DFT results

With MACE-MPA-0 (machine-learned potential), we obtain for NaHg2GaTe4 [I-42m, no. 121] (constrained to the AgHg2GaTe4 lattice) (remark: without LO-TO splitting) a top zone-centre optical mode of 193 cm⁻¹.
With MACE-MPA-0 (machine-learned potential), we obtain for Hf2Mo [Cmcm] (+2% uniaxial strain along [010], other dimensions held) (remark: without LO-TO splitting) a top zone-centre optical mode of 146 cm⁻¹.
Calculations on barium oxide [P6_3/mmc, no. 194] with SevenNet-0 (machine-learned potential) (remark: without LO-TO splitting) yield a top zone-centre optical mode of 245 cm⁻¹. As measured, BaO (Fm-3m) has a highest zone-centre phonon of 146 cm⁻¹ (infrared TO mode).
With r2SCAN+D3(BJ), we obtain for InBiCl6 [P312, no. 149] (remark: without LO-TO splitting) a top zone-centre optical mode of 263 cm⁻¹.
Calculations on Ca3CuSn2 [P4/mmm, no. 123] with SevenNet-l3i5 (machine-learned potential) (remark: without LO-TO splitting) yield a top zone-centre optical mode of 160 cm⁻¹.
With PET-OMAD-S (machine-learned potential), we obtain for CaGaAlS4 [P4/nbm] (on the lattice of SrGaAlS4) (remark: without LO-TO splitting) a top zone-centre optical mode of 474 cm⁻¹.
With rVV10, we obtain for Hf3PtS3Se5 [P3m1, no. 156] ((0001)-plane biaxial strain: +2%) (remark: without LO-TO splitting) a top zone-centre optical mode of 291 cm⁻¹.
Calculations on dicobalt silicide [Fm-3m, no. 225] with DFT (r2SCAN) (remark: without LO-TO splitting) yield a top zone-centre optical mode of 432 cm⁻¹.
Calculations on cubic MnZrF6 [Fm-3m] (-1% biaxial strain in the (001) plane) with PET-OMat-S (machine-learned potential) (remark: without LO-TO splitting) yield a top zone-centre optical mode of 635 cm⁻¹.
With hybrid DFT (HSE06), we obtain for Ga5AlP2As4 [R3, no. 146] (under uniaxial strain of +3.6% in the [1-100] direction, other dimensions fixed) (remark: without LO-TO splitting) a top zone-centre optical mode of 399 cm⁻¹.
With HSE06+D3, we obtain for InCl2I [C2/m, no. 12] (remark: without LO-TO splitting) a top zone-centre optical mode of 365 cm⁻¹.
With DFT (r2SCAN), we obtain for TiV2MoN4 [P3m1, no. 156] (remark: without LO-TO splitting) a top zone-centre optical mode of 639 cm⁻¹.
With r2SCAN+D3(BJ), we obtain for 2H-NbS2 [P63/mmc] (+2% uniaxial strain along [11-20]) (remark: without LO-TO splitting) a top zone-centre optical mode of 402 cm⁻¹. Experimentally, unstrained NbS2 (3-layer polytype, R3m) has a highest zone-centre phonon of 450 cm⁻¹ (Raman spectroscopy).
Calculations on MgCdS2 [P4/mmm] with HSEsol (remark: without LO-TO splitting) yield a top zone-centre optical mode of 283 cm⁻¹.
With rVV10, we obtain for alpha-nitrogen [Pa-3, no. 205] (remark: without LO-TO splitting) a top zone-centre optical mode of 2366 cm⁻¹. In experiments on N (Pa-3), the highest zone-centre phonon is 2328 cm⁻¹ (Raman).
Calculations on SrCd2Sn2 [I4/mmm] with DFT (LDA) (remark: without LO-TO splitting) yield a top zone-centre optical mode of 179 cm⁻¹.